formula  space group  system  theory  remark  calculated smallest direct gap [eV]  experimental value
GeSSe  P3m1  sheet, 3 layers  PBEsol0  doubtful: the step to a band edge, which was taken from another method's bands, may not hold here  1.545  -
zinc telluride (ZnTe)  -  (110) face, film thickness 6.6 Å  GLLB-SC  -  2.905  bulk ZnTe (F-43m): band gap = 2.26 eV (bulk)
skippenite (Bi2Se2Te)  #166  free-standing 2D crystal, 1-layer  PBE0@PBE  -  2.523  bulk Bi2Se2Te (alloy, R-3m): band gap = 0.25 eV (ARPES at 10-80 K)
GaAl2As3  #156  (11-20) face, film thickness 6.0 Å  HSE06@PBE  -  1.113  -
SnSiO4  #65  (010) face, film thickness 6.5 Å  PBEsol  -  1.541  -
3C-silicon carbide  -  (110) face, 15.5 Å thick hydrogen-passivated film  HSE06  -  2.633  bulk SiC (3C, F-43m): smallest direct gap = 6.0 eV (298 K)
KLaTiO4  #129  (100) face, film thickness 7.6 Å  HSE06  -  4.422  bulk KLaTiO4 (P4/nmm): band gap = 4.09 eV (powder)
CdZnS2  #160  (11-20) face, film thickness 9.9 Å  HSE06@PBE  -  2.874  -
Zn2SSe  P3m1  -  HSE06@PBE  -  2.646  -
HfZrS4  C2/m  sheet, 1 layer  PBE+D3(BJ)  -  1.111  -
MgCdS2  #156  (11-20) face, film thickness 8.2 Å  revPBE+D3  -  2.563  -
GeSb2Se4  #160  -  r²SCAN  doubtful  0.461  -
cesium hexachlorogermanate (Cs2GeCl6)  #225  (111) face, film thickness 5.7 Å  PBE  -  2.538  -
PdF2-type magnesium fluoride  -  -  r²SCAN+D4  -  7.628  MgF2 (P42/mnm): band gap = 12.4 eV (reflectance)
YLuO3  #156  (11-20) face, film thickness 5.5 Å  HSE06@PBE  -  3.877  -
BaHgO2  R-3m  (11-20) surface, 6.3 Å film  HSE06@PBE  -  3.659  -
ScInN2  #12  (100) face, film thickness 13.7 Å  PBEsol  -  1.951  -
GeSiO4  #113  (001) face, film thickness 5.6 Å  HSE06@PBE  -  5.161  -
TiPBr  P3m1  -  HSE06  -  2.077  -
potassium hexafluorobromate (KBrF6)  #148  (11-20) face, film thickness 7.6 Å  HSE06@PBE  -  5.239  -
Cd2Zn2Se3Te  #8  -  PBE0@PBE  -  1.870  -
SnPtS4  #10  -  GLLB-SC  -  1.547  -
GaAl4Sb5  #44  -  AM05  -  1.136  Al0.8Ga0.2Sb (alloy, F-43m): band gap = 1.49 eV (300 K, cast ingot, p-type 8.6e17 to 2.8e18 cm-3, optical)
2H-gallium arsenide  -  (11-20) face, film thickness 8.1 Å  HSE06@PBE  -  1.972  bulk GaAs (F-43m): band gap = 1.4 eV (300 K)
PbSnO2  #160  -  HSE06@PBE  -  1.955  -
open-framework silicon (Si24)  -  (001) face, 6.3 Å thick hydrogen-passivated film  r²SCAN  -  0.976  bulk Si (Cmcm): smallest direct gap = 1.51 eV (single crystal, optical absorption)
lithium gallium selenide (LiGaSe2)  -  (11-20)-oriented film, ~8 Å thick, indexed on the ordered crystal's axes, outermost Se replaced by S  HSE06  -  2.362  -
Mo2S3Te  #8  free-standing 2D crystal, number of layers: 2  r²SCAN+D3(BJ)  -  0.708  -
Ge5STe4  #8  -  HSE06@PBE  -  0.672  -
zinc chloride (ZnCl2)  #33  -  HSE06@PBE  -  5.614  -
HfSnO4  #14  (001) face, film thickness 10.7 Å  PBE0@PBE  -  4.904  -
Pb2SeTe  #99  (110) face, film thickness 6.3 Å  GLLB-SC  -  1.963  bulk PbSe0.5Te0.5 (alloy, Fm-3m): band gap = 0.3 eV (300 K, optical gap)